crystal & symmetry & system & functional & remark & result & expt. \\
\hline
orthorhombic SrCu3O4 & Cmmm, no. 65 & - & MACE-MPA-0 (machine-learned potential) & - & G_VRH 32.18 GPa; E_VRH 84.31 GPa; ν_H 0.310; longitudinal wave speed c_L in a polycrystal 4.772 km/s; transverse sound velocity v_t of the polycrystalline aggregate 2.504 km/s; θ_D from elastic constants 347.2 K & - \\
monoclinic Ga2Al4N3As3 & Cm, no. 8 & +1.6% uniaxial strain along [100] & PBEsol & - & calculated energy band gap 0.00 eV & - \\
triclinic Y3ScS8 & P1, no. 1 & - & r2SCAN & - & hole effective mass (harmonic mean over directions) 0.929 m0; ω_max(Γ) of the simulation cell 518.5 cm⁻¹; mixing energy relative to YS2 and ScS2 in the C2/m structure 10.95 meV/atom & - \\
Ga2SnTe & I-42d & - & HSE06 & - & formation energy -0.20 eV atom⁻¹ & - \\
orthorhombic Li2HgSiSe2Te2 & Fmm2, no. 42 & +3.6% shear strain between [010] and [100] & LMBJ & - & calculated direct band gap 1.216 eV & - \\
rhombohedral AgTaCl6 & R-3, no. 148 & -0.75% biaxial strain in the (0001) plane & PBEsol & - & lowest zone-center optical phonon frequency (negative if imaginary) 48.70 cm⁻¹ & - \\
hexagonal Ti2S & P6_3/mmc, no. 194 & - & r2SCAN & - & ρ × λ parallel to the c axis 30.00 10⁻¹⁶ Ω m² & - \\
tetragonal Zr4AgCu & I422, no. 97 & - & r2SCAN & - & ρ 7.354 g/cm^3; mean nearest-neighbor separation 2.790 Å; lattice parameter a 6.864 Å; lattice parameter c 5.141 Å; average Ag-site bond length (10 nearest neighbors) 2.834 Å & - \\
rock-salt VC & Fm-3m, no. 225 & - & SCAN & - & volume 8.8 A^3/atom & volume = 9.14 Å³/atom (diffraction) \\
cubic CdSe & Fm-3m, no. 225 & -2% biaxial strain in the (001) plane & PET-MAD-S 1.6 (machine-learned potential) & - & volume 22.4 A^3/atom & unstrained CdSe (P63mc): volume = 28.05 Å³/atom (diffraction) \\
hcp Ti & - & +1% uniaxial strain along [11-20] & r2SCAN & - & lattice parameter c 4.624 Å; ρ 4.576 g/cm^3; mean nearest-neighbor separation 2.867 Å; minimum first-shell distance around Ti 2.867 Å; longest Ti bond length in the first coordination shell 2.965 Å; mean strain normal to the load axis -0.289 % & unstrained Ti (hexagonal, P63/mmc): density = 4.54 g/cm³; unstrained Ti (α (hcp), P63/mmc): a = 2.95, c = 4.681 Å (XRD) \\
GeSi5 & P2/m & - & PBEsol & - & K_0 90 GPa & - \\
trigonal Cu2TiAs2 & P-3m1, no. 164 & - & r2SCAN & without LO-TO splitting & highest Γ-point phonon frequency 224 cm⁻¹ & - \\
monoclinic Sc4CSeS2 & P2/m, no. 10 & - & PET-MAD-S 1.6 (machine-learned potential) & - & K_0 97 GPa & - \\
MgCd4S3Te2 & R3m & - & mTASK & - & calculated energy band gap 1.78 eV & - \\
Ag2Li2SrP2 & R-3m & - & PBEsol & - & formation energy -0.58 eV atom⁻¹ & - \\
BaSrLa2Au8 & Immm & - & PBEsol & - & formation energy -0.73 eV atom⁻¹ & - \\
tetragonal Ru2CuZn & P4mm, no. 99 & - & HSE06 & - & θ_D from elastic constants 450.3 K & - \\
hexagonal YLa & P-6m2, no. 187 & - & PBEsol & without LO-TO splitting & highest Γ-point phonon frequency 97 cm⁻¹ & - \\
CuO & P42/mmc & -2.4% uniaxial strain along [100], other dimensions held & TM & - & DOS near E_F (about ±0.2 eV) 0.564 states/eV per atom; mean carrier speed at the Fermi energy 2.954 10⁵ m/s; E_strain 5.551 meV/atom; σ_uniaxial (tensile > 0) -5.614 GPa & - \\
tetragonal Ga2AsN & P-4m2, no. 115 & - & r2SCAN & - & ω_max(Γ) of the simulation cell 468.7 cm⁻¹; mixing energy relative to GaAs and GaN in the F-43m structure 342.9 meV/atom & - \\
tetragonal LaRhSi & P4/nmm, no. 129 & - & vdW-DF-cx & doubtful: it relaxed to a cell whose proportions differ from the given one's by over 8% & DOS near E_F (about ±0.2 eV) 0.836 states/eV per atom & - \\
Ca3S2Te & P-3m1 & - & TASK & - & electron band mass 0.42 m0 & - \\
tetragonal CsClF & I4/mmm, no. 139 & - & SevenNet-0 (machine-learned potential) & - & K_0 14 GPa & - \\
orthorhombic MgOsO4 & Pnc2, no. 30 & - & HSE06 & - & formation energy -1.46 eV atom⁻¹ & - \\
MoV2N & C2/m & - & PBEsol & without LO-TO splitting & highest Γ-point phonon frequency 734 cm⁻¹ & - \\
4H-SiC & P63mc & - & PET-OMAD-S (machine-learned potential) & - & volume 10.4 A^3/atom & SiC (27-layer polytype, R3m): volume = 10.34 Å³/atom (diffraction) \\
rhombohedral HfSH2 & R3m, no. 160 & - & HSE06 & - & ρ 8.081 g/cm^3; mean nearest-neighbor separation 2.121 Å; lattice parameter a 3.417 Å; lattice parameter c 12.96 Å; average S-site bond length (14 nearest neighbors) 2.755 Å & - \\
orthorhombic Ta2ZrMoC4 & Pmmm, no. 47 & - & PET-OMat-S (machine-learned potential) & - & formation energy -0.54 eV atom⁻¹ & - \\
monoclinic WPt5 & P2/m, no. 10 & - & HSEsol & - & calculated energy band gap 0.00 eV & - \\
triclinic ScBr2Cl & P1, no. 1 & - & rVV10 & - & lowest zone-center optical phonon frequency (negative if imaginary) 55.91 cm⁻¹ & - \\
tetragonal AlPSe4 & I-4, no. 82 & - & r2SCAN & - & ρ 3.868 g/cm^3; mean nearest-neighbor separation 2.251 Å; lattice parameter a 5.910 Å; lattice parameter c 9.191 Å; average Se-site bond length (2 nearest neighbors) 2.315 Å & - \\